Calculated properties

r²SCAN run on Cd3Zn5S6Te2 (P3m1), +1.6% biaxial strain in the (0001) plane finished: volume per atom = 24.4 Å3/atom
MGGAC run on ScCr2AlO6 (R3) finished: max. atomic spin moment m_s = 2.870 μ_B
r²SCAN run on In₂Ni₃AgZr₂ (P4̄m2), uniaxial strain ∥ [001]: +3% finished: average DOS within approximately ±0.2 eV of the Fermi level = 0.639 states/eV per atom, strain energy per atom = 2.766 meV per atom, axial stress under uniaxial loading (tensile positive) = 1.965 GPa
WC run on Na₃Rb₂Br₅ (C2/m), uniaxial strain ∥ [001]: -0.5% finished: calculated band gap = 3.98 eV
MACE-MPA-0 (machine-learned potential) run on Hf₅Se₃S (Cm) (remark: without LO-TO splitting) finished: ω_max(Γ) = 248 cm⁻¹
GGA-PBEsol run on Mo₂S₂SeTe, 2D form (remark: doubtful: two programs disagree under PBEsol) finished: absorbed-to-incident intensity ratio I_abs/I_0 at 589 nm (free-standing film) = 13.58 %, absorbed-to-incident intensity ratio I_abs/I_0 at 193 nm (free-standing film) = 11.46 %
v2-sregTM run on Pt₄GeTe₅ (R3̄m), biaxial ε_∥ = +2.4%, (112̄0) plane finished: calculated band gap = 0.00 eV
GGA-PBEsol run on NbTaZnSr₃O₉ (P3m1) finished: calculated band gap = 2.97 eV
HSE run on InTlH6 (Fm-3m) finished: average DOS within approximately ±0.2 eV of the Fermi level = 0.115 states/eV per atom
rev-vdW-DF2 run on CdGeIn₂O₅ (P3m1) (remark: doubtful: the gap is so narrow that the bands may be crossed or inverted) finished: calculated band gap = 0.10 eV
DD-PBE0 run on SnMg₆O₈ (Fm3̄m) finished: calculated band gap = 6.87 eV
LDA run on C10H20N6NiO8S2 (P-1), at 1 GPa finished: volume per atom = 8.1 Å3/atom [lab value: C10H20N6NiO8S2 (P-1) at ambient pressure: volume = 9.36 Å³/atom (293 K, diffraction)]